| formula | symmetry | system | functional | remark | result | lab value |
|---|---|---|---|---|---|---|
| Rb3HgCr2Ge2 | Pmmn | - | DFT-PBE | - | cell volume per atom 37.4 Å³/atom | - |
| tungsten trioxide | P4/nmm | (001) plane strained biaxially by +1.5%, remaining dimensions unchanged | PET-OMat-S (machine-learned potential) | doubtful | E_strain 11.84 meV/atom; mean in-plane stress (negative in compression) 8.726 GPa | - |
| Ge3Si3N8 | C2 | constrained to the Zr3Si3N8 lattice | HSE06@PBE | - | calculated band gap 2.60 eV | - |
| CrVO3 | R3c | under +1.5% shear between [1-100] and [11-20] | DFT-PBE | - | nearest-neighbor distance averaged over all atoms 1.963 Å; shortest Cr–X distance (X in the first shell) 1.970 Å; maximum first-shell bond length around chromium 2.041 Å | - |
| Ti2GaAl | Cmmm | (100) plane strained biaxially by +1.5%, remaining dimensions unchanged | DFT-r2SCAN | - | calculated band gap 0.00 eV | - |
| hcp copper | - | (11-20) plane strained biaxially by +2.4%, remaining dimensions unchanged | GFN1-xTB (tight binding) | - | wavenumber of the lowest-lying optical phonon at the Brillouin zone centre (negative if imaginary) 55.46 1/cm | - |
| tin(II) iodide | R-3m | - | rVV10 | without LO-TO splitting | top zone-centre optical mode 144 1/cm | - |
| MgZnAl4O8 | F-43m | - | MACE-MPA-0 (machine-learned potential) | - | cell volume per atom 9.7 Å³/atom | - |
| ZrHfTi2O8 | P-1 | -2% (001) biaxial strain | DFT-PBE | - | cell volume per atom 11.5 Å³/atom | - |
| Sr2InTaO6 | P4/mmm | - | DFT-r2SCAN | - | calculated band gap 1.04 eV | Sr2InTaO6 (P21/c): band gap 3.84 eV (powder, diffuse reflectance) |
| SrAl2HfO6 | I-42m | - | MACE-MPA-0+D3(BJ) (machine-learned potential) | - | cell volume per atom 10.2 Å³/atom | - |
| BaSrHf2O6 | P4/mmm | -1% (100) biaxial strain | SevenNet-0 (machine-learned potential) | - | E_strain 3.343 meV/atom; mean in-plane stress (negative in compression) -3.761 GPa | - |